Al1 B3 N4 (Imm2), under 3 GPa pressure
functional: PBE+D3
remark: doubtful
direction-averaged hole mass mh (harmonic mean): 1.193 m0

Cr1 Mo1 Si2 (P2_1), ε_biax = -2.4% in the (001) plane
functional: MACE-MPA-0 (machine-learned potential)
energy relative to the unstrained structure: 18.29 meV atom⁻¹
direction-averaged in-plane stress σip (positive for tension): -8.971 GPa

Fe1 Ge1 Si1 (Ima2), FM spin arrangement
functional: DFT-PBEsol
DOS near EF (about ±0.4 eV): 0.523 states/eV per atom
spin polarization around the Fermi energy: -32.01 %
highest spin magnetic moment among all atomic sites: 1.047 μ_B

Nb1 P2 Ta1 (Imm2)
functional: SevenNet-l3i5 (machine-learned potential)
lowest zone-center optical phonon frequency (negative if imaginary): 128.8 1/cm

Re1 S8 W3 (Pmm2), uniaxial strain ∥ [001]: -1.2%
functional: r2SCAN+D3(BJ)-ATM
atomic volume: 18.0 Å3/atom

Ba1 Hf1 O6 Sr1 Ti1 (F-43m)
functional: DFT-PBE
atomic volume: 13.6 Å3/atom

Ir4GeSi3 (R3)
functional: MACE-MPA-0 (machine-learned potential)
lowest zone-center optical phonon frequency (negative if imaginary): 94.63 1/cm

pyrite-type FeTe2 (Pa-3)
functional: SevenNet-0 (machine-learned potential)
remark: doubtful: it includes the strain energy of another functional's geometry
E_form: -0.19 eV atom⁻¹
observed: FeTe2 (Pnnm): formation enthalpy -17.2 kcal/mol (298 K)

manganese titanate (R3c), ε_biax = -3% in the (0001) plane
functional: DFT-PBE
remark: doubtful
average electron effective mass: 2.29 m0

double perovskite barium indium tantalate
functional: DFT-r2SCAN
remark: doubtful
average electron effective mass: 2.46 m0

α-cristobalite silica
functional: DFT-PBEsol
c33: 45.21 GPa
c44: 71.07 GPa
isotropic aggregate VP: 5.487 km/s
transverse acoustic velocity vT in polycrystalline form: 4.226 km/s
θD^el: 546.1 K
observed: C33 42.4 GPa (single crystal, Brillouin scattering), C44 67.2 GPa (Brillouin scattering), Debye temperature 475 K (cristobalite, low-temperature limit); SiO2 (amorphous, fused quartz): longitudinal speed of sound 5.96 km/s; SiO2 (amorphous, fused silica): transverse speed of sound 3.8 km/s

Cs1 Sb2 Se4 (P-1)
functional: DFT-r2SCAN
average electron effective mass: 0.54 m0

Ba3 O9 Sn2 Ti1 (P4/mmm), ε_biax = -1.6% in the (100) plane
functional: rigid-ion Morse (force field)
energy relative to the unstrained structure: 6.313 meV atom⁻¹
direction-averaged in-plane stress σip (positive for tension): -4.776 GPa

B1 Fe1 Ni1 (Ima2), ε_biax = +2.4% in the (001) plane
functional: DFT-PBEsol
atomic volume: 8.9 Å3/atom

Ag1 La1 Pb1 Sb1 (P4/nmm), +4.5% equibiaxial strain in (110), other strain components zero
functional: DFT-PBE
DOS near EF (about ±0.2 eV): 0.644 states/eV per atom
energy relative to the unstrained structure: 36.89 meV atom⁻¹
direction-averaged in-plane stress σip (positive for tension): 4.242 GPa

As1 Au2 Cl1 (R3m), at the lattice parameters of Au2PCl
functional: PBEsol+D4
DOS near EF (about ±0.2 eV): 0.298 states/eV per atom
average band velocity magnitude at EF: 5.529 10⁵ m/s

Co1 Ho1 Ni8 Pb2 (I4_1/amd)
functional: DFT-PBE
atomic volume: 14.5 Å3/atom

CuPt-ordered Ga2AsSb (R3m), Pm order with 50% unlike pairs
functional: PET-MAD-S 1.6 (machine-learned potential)
atomic volume: 25.8 Å3/atom

Na1 Ni1 O4 Sb1 (Imma)
functional: PBE+U
E_form: -1.79 eV atom⁻¹

Ba2 Cu3 O7 Y1 (Pmmm), uniaxial strain ∥ [100]: +3%
functional: DFT-r2SCAN
largest Y–ligand distance in the first coordination shell: 2.407 angstrom
mean transverse normal strain: -0.984 %

Nb1 O6 Pb2 Zr1 (P4/mmm), uniaxial strain ∥ [110]: -1.5%
functional: DFT-PBEsol
DOS near EF (about ±0.2 eV): 0.326 states/eV per atom
energy relative to the unstrained structure: 1.573 meV atom⁻¹
uniaxial stress σ (positive in tension): -2.253 GPa

O8 Ti3 Zr1 (P-4m2), ε_biax = -1.2% in the (110) plane
functional: PET-OMAD-S (machine-learned potential)
atomic volume: 11.9 Å3/atom

RuRh (R-3m)
functional: DFT-PBE
DOS near EF (about ±0.2 eV): 0.995 states/eV per atom
average band velocity magnitude at EF: 6.334 10⁵ m/s

Heusler VNi2Sn (Fm-3m)
functional: WC
DOS near EF (about ±0.2 eV): 1.177 states/eV per atom
average band velocity magnitude at EF: 1.993 10⁵ m/s
spin polarization around the Fermi energy: 51.07 %
highest spin magnetic moment among all atomic sites: 0.588 μ_B